DFT results

compound & symmetry & case & measured & theory & result \\
\hline
As2 Br2 Mo1 W1 & P3m1, No. 156 & (0001) in-plane biaxial strain of +1% & - & r2SCAN+D3(BJ) & atomic volume 21 Å^3/atom \\
CsPbInBr5Cl & P1 & - & - & HSE06 & computed energy band gap 3.7 eV \\
NiTa$_{3}$Nb$_{2}$Ru$_{6}$ & P4mm & - & - & r2SCAN & bulk elastic modulus 248 GPa \\
Mn2IrRh2PtAl2 & P-4m2 & - & - & AM05 & E$_{form}$ -0.6 eV atom⁻¹ \\
NbSn3SSe7 & P3m1 & - & - & r2SCAN+D3(BJ) & elastic modulus C$_{33}$ 32.93 GPa; elastic modulus C$_{44}$ 10.20 GPa; ν$_{H}$ 0.239 \\
Sc$_{5}$As$_{4}$Te & Immm & - & - & PBEsol & atomic volume 21 Å^3/atom \\
full-Heusler ZrCo2Ga & Fm-3m & -2% biaxial strain in the (001) plane & - & LDA & mean density of states in a window of roughly ±0.2 eV centred on E$_{F}$ 0.793 states/eV per atom; average electron speed at the Fermi level 2.612 10⁵ m/s; largest local spin magnetic moment μ$_{spin}$ 0.000 μ_B \\
Cs$_{2}$AuBi & Cmcm & +1.5% (100) biaxial strain & - & PBEsol & hole effective mass (harmonic mean over directions) 1.089 mₑ; E(ε) − E(0) 1.674 meV atom⁻¹; average of the two in-plane principal stresses (tension taken as positive) 0.435 GPa \\
ordered TlGaSe$_{0.25}$S$_{0.25}$Te$_{1.5}$ & Pm & - & - & LDA & mean density of states in a window of roughly ±0.4 eV centred on E$_{F}$ 0.327 states/eV per atom \\
WPO$_{5}$ & C2/c & - & WPO5 (Pna21): volume 13.67 Å³/atom (diffraction) & r2SCAN & atomic volume 13 Å^3/atom \\
VF4 & P21/c & spins ferromagnetic & - & vdW-DF-cx & computed energy band gap 0.4 eV \\
HgZn$_{6}$Te$_{7}$ & R3m & - & - & r2SCAN & average electron effective mass 0.09 mₑ \\
Ti$_{2}$TaC & P6$_{3}$/mmc & P = 20 GPa & - & rev-vdW-DF2 & atomic volume 13 Å^3/atom \\
Ga$_{4}$PBi$_{3}$ & R3m & keeping the Ga$_{4}$AsBi$_{3}$ lattice & - & MS0 & mean density of states in a window of roughly ±0.2 eV centred on E$_{F}$ 0.112 states/eV per atom \\
SnI$_{4}$ & I$\bar{4}$2m & - & SnI4 (Pa-3): optical gap 2.6 eV (film, UV-vis absorption) & rev-vdW-DF2 & computed energy band gap 1.3 eV \\
TiNi$_{5}$Cu$_{2}$ & I4/mmm & -1.6% (001) biaxial strain & - & HSE06 & atomic volume 11 Å^3/atom \\